First-principles data

crystal & symmetry & case & method & remark & result & expt. \\
\hline
PbSrZr2O6 & Fm-3m, cubic & - & GGA-PBEsol & - & V/N 14.1 Å^3/atom & - \\
LiHfZr2 & Pmm2, orthorhombic & 3 GPa & CHGNet 0.3.0 (machine-learned potential) & - & V/N 20.9 Å^3/atom & - \\
Pt3SeS5 & P3m1 & +1.5% biaxial strain in the (0001) plane & GGA-PBE & doubtful & DOS near EF (about ±0.2 eV) 0.070 states/eV per atom & - \\
CdBe4Se5 & I-4m2, tetragonal & - & SevenNet-0+D3(BJ) (machine-learned potential) & - & B0 67 GPa & - \\
InBBi2 & R3m, rhombohedral & - & DFT-LDA & doubtful & DOS near EF (about ±0.2 eV) 0.493 states/eV per atom & - \\
cubic VN & - & - & DFT-LDA & - & Poisson's ratio νH in the Hill approximation 0.283; polycrystalline longitudinal sound velocity 9.678 km/s; polycrystalline transverse sound velocity 5.322 km/s; Debye temperature from elastic constants 870.5 K & Debye temperature 527 K (NaCl type, 298 K, diffraction, X-ray Debye-Waller factors); VN (Fm-3m): Poisson's ratio 0.256 (film, VRH average of measured elastic constants) \\
Y3Ga2Al3N8 & Pm & - & DFT-LDA & - & directionally averaged hole effective mass (harmonic mean) 1.481 m₀ & - \\
ZnSiN2 & R-3m, rhombohedral & - & GGA-PBEsol & without LO-TO splitting & maximum zone-center phonon frequency (no LO-TO splitting) 722 1/cm & - \\
CSi7 & R3 & - & GFN1-xTB (tight binding) & - & wavenumber of the lowest-lying optical phonon at the Brillouin zone centre (negative if imaginary) 161.9 1/cm & - \\
TiGaSb & Fdd2 & +2.25% shear strain between [001] and [010] & MACE-MPA-0 (machine-learned potential) & - & E_strained − E_unstrained 0.806 meV atom⁻¹; shear stress σs 0.639 GPa & - \\
TiO2 & P3_221, trigonal & - & SevenNet-l3i5 (machine-learned potential) & - & relative energy vs. the P6422 polymorph 0.11 meV atom⁻¹ & - \\
Zr3Cl4F2 & - & nanosheet, uniaxial ΔL/L0 = -1.5% along the in-plane direction orthogonal to a shortest lattice vector & PW91 & - & calculated minimum direct band gap 1.183 eV & - \\
Sc2InAl2N5 & Immm, orthorhombic & 3 GPa & GGA-PBEsol & - & longest N bond length in the first coordination shell 2.263 angstrom; ΔV/V0 -1.338 % & - \\
hexagonal Ni2In & - & - & LAK & doubtful & DOS near EF (about ±0.2 eV) 0.609 states/eV per atom & - \\
Sc2AgSn & F-43m, cubic & - & GGA-PBE & - & DOS near EF (about ±0.2 eV) 1.703 states/eV per atom; mean carrier speed at the Fermi energy 1.418 10⁵ m/s; directionally averaged bare plasma frequency 2.614 eV; ρ × λ (directional average) 15.28 10⁻¹⁶ Ω m² & - \\
TcO2 & I4_1/amd, tetragonal & - & r²SCAN & - & calculated bandgap 0.00 eV & - \\
YFeO3 & P6_3/mmc, hexagonal & +4.5% (0001) biaxial strain, out-of-plane dimension fixed & SCAN & not the ground state & calculated bandgap 0.38 eV & YFeO3 (Pnma): band gap 2.6 eV (n-type electrode) \\
BaCd2P2 & P-3m1 & +1% biaxial strain in the (11-20) plane & r²SCAN & - & calculated bandgap 0.91 eV & unstrained BaCd2P2 (P-3m1): band gap 1.46 eV (powder, photoluminescence) \\
HfZrO4 & I4_1/a, tetragonal & - & GGA-PBE & - & relative energy vs. the P4/mmm polymorph -30.91 meV atom⁻¹ & - \\
ZrW2HfSi4 & Pm, monoclinic & - & GGA-PBEsol & - & V/N 15.4 Å^3/atom & - \\
OsSnO & Pmn2_1, orthorhombic & +2.4% (001) biaxial strain, out-of-plane dimension fixed & GGA-PBEsol & - & calculated minimum direct band gap 0.365 eV & - \\
In2PSb & P-4m2 & - & MACE-MPA-0+D3(BJ) (machine-learned potential) & - & Voigt–Reuss–Hill shear modulus 18.45 GPa; Hill Young's modulus EH 49.66 GPa; second-order elastic constant C11 84.09 GPa; second-order elastic constant C12 33.84 GPa; second-order elastic constant C13 45.81 GPa; second-order elastic constant C33 64.57 GPa & - \\
cubic SnTe & - & 6 GPa & GGA-PBEsol & - & lattice parameter a 6.078 angstrom; theoretical density 7.288 g/cm^3; average nearest-neighbour interatomic distance 3.039 angstrom; minimum distance from Sn to its nearest neighbors 3.039 angstrom; longest Sn bond length in the first coordination shell 3.039 angstrom; ΔV/V0 -9.641 % & SnTe (Fm-3m) at ambient pressure: density 6.44 g/cm³; SnTe (cubic, Fm-3m) at ambient pressure: a = 6.298 Å \\
WMoSe4 & Pmma, orthorhombic & (001)-plane biaxial strain: +1% & PBE+D3(BJ) & without LO-TO splitting & maximum zone-center phonon frequency (no LO-TO splitting) 337 1/cm & - \\